DFT results

Q: What does HSE06 give for Ga$_2$InN$_3$ [Cmc2$_1$, No. 36]?
A: The formation enthalpy is -0.31 eV/atom.

Task: estimate the r2SCAN result for Fe$_2$O$_3$ [Cmcm, No. 63].
Answer: formation enthalpy -1.59 eV/atom
Experiment gives Fe2O3 (R-3c) a formation enthalpy of -823 kJ/mol (298 K).

Q: What does r²SCAN+rVV10 give for Y2Te3 [Fddd]?
A: The formation enthalpy is -1.69 eV/atom.

Q: What does r2SCAN give for Re$_5$WSc$_3$ [R-3m, No. 166]?
A: The formation enthalpy is -0.32 eV/atom.

Task: estimate the r2SCAN result for Re$_3$Mo$_4$W$_4$Si$_{22}$ [C2/m, No. 12].
Answer: formation enthalpy -0.35 eV/atom

Q: What does r2SCAN give for AlPd$_5$Fe$_3$ [C2, No. 5]?
A: The formation enthalpy is -0.26 eV/atom.

Task: estimate the r2SCAN result for VSiN3 [P-3m1].
Answer: formation enthalpy -0.92 eV/atom

Task: estimate the r2SCAN result for Co$_8$Fe$_3$Ti$_2$Si$_3$ [P4/mmm, No. 123].
Answer: formation enthalpy -0.46 eV/atom

Q: What does r2SCAN give for GaScS$_3$ [Pnma, No. 62]?
A: The formation enthalpy is -1.50 eV/atom.

Q: What does r²SCAN+U give for VBa$_2$F$_6$ [P2$_1$/c, No. 14]?
A: The formation enthalpy is -3.77 eV/atom.

Task: estimate the r2SCAN result for CdTa$_3$P$_2$S$_2$ [P6$_3$/mmc, No. 194].
Answer: formation enthalpy -0.98 eV/atom

Q: What does r2SCAN give for Ti$_4$Zr$_5$N$_{10}$ [P-1, No. 2]?
A: The formation enthalpy is -1.87 eV/atom.

Q: What does r²SCANh give for Zn4Be12PoSe15 [R3m] (no spin)?
A: The formation enthalpy is -0.87 eV/atom.

Task: estimate the r2SCAN result for cubic perovskite TaKO$_3$.
Answer: formation enthalpy -2.93 eV/atom
Experimentally, it has a formation enthalpy of -1408 kJ/mol, or -2.919 eV/atom (perovskite, powder, calorimetry).

Q: What does r2SCAN give for Ti$_5$RbO$_8$ [Pm, No. 6]?
A: The formation enthalpy is -3.00 eV/atom.

Q: What does r²SCAN+U give for AuTa16Mo7O48 [P-1]?
A: The formation enthalpy is -2.69 eV/atom.

Task: estimate the r²SCAN+rVV10 result for Ti$_3$Zn$_2$O$_8$ [P6$_3$mc, No. 186].
Answer: formation enthalpy -2.83 eV/atom

Q: What does r²SCAN+rVV10 give for PdMgTe$_2$ [P4/mmm, No. 123]?
A: The formation enthalpy is -0.60 eV/atom.

Q: What does r2SCAN give for Hf2CO [Fd-3m]?
A: The formation enthalpy is -1.92 eV/atom.

Q: What does r2SCAN give for GaInZnON$_2$ [Cc, No. 9]?
A: The formation enthalpy is -0.77 eV/atom.

Q: What does r²SCAN+rVV10 give for AuSn2Se4 [R-3m]?
A: The formation enthalpy is -0.33 eV/atom.

Q: What does PBEsol give for PtSiS [Pca21]?
A: The formation enthalpy is -0.82 eV/atom.

Q: What does HSE06 give for AlLiO$_2$ [I4$_1$/amd, No. 141]?
A: The formation enthalpy is -2.80 eV/atom.
In the lab, AlLiO2 (P41212) shows a formation enthalpy of -1190 kJ/mol (298 K, Kubaschewski's thermochemical tables).

Task: estimate the r²SCAN+rVV10 result for Ag8Hg4Sn3MoTe8Se8 [C2].
Answer: formation enthalpy -0.16 eV/atom